Formula, Space group, Case, Theory, Average volume per atom [Å^3/atom], experiment
cubic perovskite barium zirconate, -, -, r2SCAN+rVV10, 15, volume = 14.73 Å³/atom (diffraction)
NaGeSbTe3, P3m1, -, r2SCAN, 30, -
aluminum tantalate, "C2/m, monoclinic", -, HSEsol, 12, volume = 11.73 Å³/atom (diffraction)
Fe2O(BO3), "P21/c, monoclinic", -, r2SCAN+U, 10, volume = 9.83 Å³/atom (diffraction)
KV4O9, "Pc, monoclinic", -, r2SCAN+U, 14, -
Ir4Al3Si, "I4/mmm, tetragonal", -, r2SCAN, 13, -
In2SnTe, "I-42d, tetragonal", -, HSE06+D3, 35, -
Ta2Pd9Ag, "P4/mmm, tetragonal", -, r2SCAN, 15, -
strontium iodide, "Pbca, orthorhombic", -, r2SCAN, 43, volume = 41.18 Å³/atom (diffraction)
GeI2F2, C2/c, -, r2SCAN+rVV10, 28, -
Ca2Pt2Ga, "C2/c, monoclinic", -, LDA, 20, -
Ca12Ag5In, Immm, -, r2SCAN, 31, -
Cu2BeGeS4, "I-4, tetragonal", -, r2SCANh, 17, -
SrPd5, "P6/mmm, hexagonal", -, r2SCAN+rVV10, 18, volume = 18.37 Å³/atom (diffraction)
Y2Hf2N3, "C2/m, monoclinic", -, PBEsol, 15, -
CuAlP2S6, P21/c, -, r2SCAN+D4, 20, -
SrCu3As2, "C2/m, monoclinic", -, r2SCAN+rVV10, 18, -
RbMnO2, P-1, -, r2SCAN, 17, -
Hg7PtIn32Se24, "P1, triclinic", -, r2SCAN+rVV10, 28, -
PtIn, P63/mmc, -, revTPSS, 20, -
HfTi3Si2, "Fmm2, orthorhombic", -, r2SCAN, 16, -
hafnium oxide, "Cc, monoclinic", no spin, r2SCAN, 11, HfO2 (P21/c): volume = 11.53 Å³/atom (diffraction)
Ag7Cd5Si4S16, P1, no spin, r2SCANh, 23, -
HoNiAl4, "Cmcm, orthorhombic", -, r2SCAN, 17, -